[hybrid DFT (HSE06)] V3WRu2(010) surface in Cmmm, 12.7 Å thick film (remark: doubtful: it includes the strain energy of another functional's geometry): surface energy = 3.17 J/m2
[DFT-PBEsol] Ir3Zn in I4/mmm: elastic Debye temperature = 373.0 K
[DFT-PBEsol] Mg3Ir2PtIn3 in P-62m: lowest optical phonon at the zone centre (negative if imaginary) = 72.01 cm⁻¹
[rev-vdW-DF2] alpha-SnO in P4/nmm: volume = 17.9 Å³/atom [expt.: volume 18.13 Å³/atom (296 K, diffraction)]
[r2SCAN+SOC] Sc4GaC2Sb in P-6m2, neutral antimony vacancy, 32-atom supercell, referenced to the pure elements (remark: doubtful: it includes the strain energy of another functional's geometry): formation energy = 1.35 eV
[HISS] Pt3Pd2Zn4(10-11) surface in P-3m1, 10.1 Å thick film: density of states within about 0.2 eV of the Fermi level = 0.240 states/eV per atom
[MACE-MPA-0 (machine-learned potential)] Sr3NbAl2O9 in P-3m1: elastic constant C44 = 82.20 GPa, Poisson's ratio (Hill average) = 0.269
[PET-OMat-S (machine-learned potential)] Sc4Ni3PtSe14 in R-3m: transverse speed of sound in a polycrystal = 2.142 km/s, elastic Debye temperature = 258.8 K
[optB88-vdW] Hf2ZrSeTe5 in P3m1, hafnium-site bismuth (next to 6 Te), 1-in-8 replacement (remark: doubtful: it includes the strain energy of another functional's geometry): substitution energy = 3.30 eV
[DFT-PBEsol] ZrPS(100) surface in P4/nmm, 3.6 Å thick film: surface energy = 0.91 J/m2
[EV93] CoC4N2H4Cl2 in Cmmm, sheet, 1L: magnetic moment = 0.23 μB/atom
[r2SCAN+D3(BJ)] ScGeTaO6(100) surface in P42nm, 9.3 Å thick film: electron affinity = 4.92 eV
[DFT (LDA)] CuV2F12 in P-1: largest spin moment on one atom = 0.660 μB
[PET-MAD-S 1.6 (machine-learned potential)] Sn5CdTe5Se in Cm: formation energy = -0.33 eV/atom
[v2-sregTM] Mg2La3In4(110) surface in C2/m, 9.0 Å thick film: density of states within about 0.2 eV of the Fermi level = 0.686 states/eV per atom
[r2SCAN+SOC] Sc3Pt2Au in P4/mmm, neutral platinum on the gold site, 24-atom supercell, referenced to the pure elements: formation energy = -0.64 eV
[vdW-DF-C09] ordered Mo0.75W0.25O3 in Cm (remark: doubtful): hole mass (harmonic mean over directions) = 1.696 m_e
[HISS] Pd4Au4Bi in C2/m: theoretical band gap = 0.00 eV
[DFT (r2SCAN)] Al4N3P in P3m1, phosphorus-site germanium, 1-in-4 replacement: lattice constant a = 3.230 Å, lattice constant c = 11.00 Å, mean distance from the doped site to its 4 nearest neighbours = 2.363 Å, change in volume per atom = -0.100 %
[DFT (r2SCAN)] SrMg2PtGe in I4mm, neutral germanium vacancy, simulation box of 25 atoms: mean outward shift of the defect site's first shell of neighbours = 0.076 Å, largest shift of a host atom = 0.094 Å
[PET-OMat-S (machine-learned potential)] Ti2RhCo5 in I4/mmm, cobalt-site manganese (next to 8 Co and 4 Ti), 1-in-20 replacement: substitution energy = 0.20 eV
[PBEsol+SOC] Co5Pd2(100) surface in C2/m, 8.4 Å thick film (remark: doubtful: it includes the strain energy of another functional's geometry): surface energy = 2.37 J/m2
[PBEsol+DMFT] RuIrCuAl in P4mm, (110) surface, 8.1 Å film: largest lasting moment of a d shell in the paramagnet = 0.202 μB, largest instantaneous moment of a d shell = 1.534 μB, mass enhancement of the quasiparticles = 1.108
[DFT (LDA)] orthorhombic RuB2, ruthenium-site tin, 1-in-8 replacement: density of states within about 0.4 eV of the Fermi level = 0.325 states/eV per atom